- C6H4N2Se [P2_1/c], P = 3 GPa: DD-RSH-CAM calculated direct gap E_g,dir 5.246 eV
- tetragonal InTe [I4/mcm], +0.8% uniaxial strain along [001]: SCAN calculated direct gap E_g,dir 0.290 eV [experiment: unstrained InTe (tetragonal TlSe-type, I4/mcm): band gap 0.4 eV (77 K, scanning tunnelling spectroscopy)]
- HfTi2SnS8 (hafnium titanium tin sulfide) [P3m1], P = 2 GPa: B3PW91 calculated direct gap E_g,dir 1.668 eV
- Ga2In2BAs5 [Cm], uniaxial ε_[100] = +2%, ε_⊥ = 0: HSE06 calculated direct gap E_g,dir 0.718 eV, total energy per atom referenced to zero strain 4.179 meV per atom, uniaxial tensile stress (negative in compression) 2.896 GPa
- SrZnO2 [R-3m], +1% biaxial strain in the (10-10) plane: DSH calculated direct gap E_g,dir 5.802 eV [experiment: SrZnO2 (Pnma): band gap 3.95 eV (nanostructure, optical absorption edge)]
- HgPbBaO2Br2 [Cm]: GW (G0W0@r2SCAN) calculated direct gap E_g,dir 4.259 eV
- KAg2PCl6 [R3], +3% biaxial strain in the (0001) plane, other dimensions held: r2SCAN50 calculated direct gap E_g,dir 6.807 eV
- ordered AlP0.625Sb0.375 [Amm2]: HSE06 calculated direct gap E_g,dir 1.349 eV, directionally averaged hole effective mass (harmonic mean) 0.353 m0, G_VRH 42.35 GPa, Hill-averaged Young's modulus 106.9 GPa, Poisson's ratio (Hill) 0.262, Vickers hardness H_V from an empirical formula 6.395 GPa
- SnSiN2 [Ima2], at 5 GPa: B1WC calculated direct gap E_g,dir 2.245 eV
- ordered Ag2CdSi0.5Ge0.5S4 [Pm]: PBEsol calculated direct gap E_g,dir 0.807 eV
- C22H18N4O6S2 [P2_1/c], uniaxial strain ∥ [100]: +0.5%: HSE06+D3 calculated direct gap E_g,dir 2.157 eV
- Ca2MgSe3 (calcium magnesium selenide) [Immm]: WC calculated direct gap E_g,dir 2.351 eV
- GaB3N2P2, sheet: HSE06 calculated direct gap E_g,dir 3.124 eV
- TeBr [C2/m], +3.38% shear strain between [010] and [100]: HSE06@PBE calculated direct gap E_g,dir 1.538 eV
- C7H10O5 [P2_1], P = 6 GPa: MS-PBEl calculated direct gap E_g,dir 4.810 eV
- brownmillerite-type Al2Ca2O5, P = 4 GPa: PBEsol0 calculated direct gap E_g,dir 6.059 eV
- Al2Ge2O7 [P43212]: vdW-DF-cx calculated direct gap E_g,dir 3.479 eV
- orthorhombic AgCNS [Pnnm], uniaxial ε_[001] = +2%, ε_⊥ = 0: GW (G0W0@r2SCAN) calculated direct gap E_g,dir 3.892 eV
- wolframite TaInO4 [P2/c]: TPSS calculated direct gap E_g,dir 3.990 eV
- Nb2O5 (niobium oxide) [Pmma]: HSE06 calculated direct gap E_g,dir 3.387 eV [experiment: Nb2O5 (orthorhombic, Pbam): band gap 3.5 eV]
- Al2TeSe4 [C2/m]: rVV10 calculated direct gap E_g,dir 1.405 eV
- CH8N4O4Te [P-1], +2% biaxial strain in the (100) plane, other dimensions held: HSE06+D3(BJ) calculated direct gap E_g,dir 4.671 eV, directionally averaged hole effective mass (harmonic mean) 2.728 m0
- B2SbAs [Cm], uniaxial strain ∥ [100]: +3%: HSE12s calculated direct gap E_g,dir 1.051 eV, directionally averaged hole effective mass (harmonic mean) 0.276 m0
- Sb2Se2Te [R-3m], uniaxial strain ∥ [0001]: +2%: vdW-DF-cx calculated direct gap E_g,dir 0.595 eV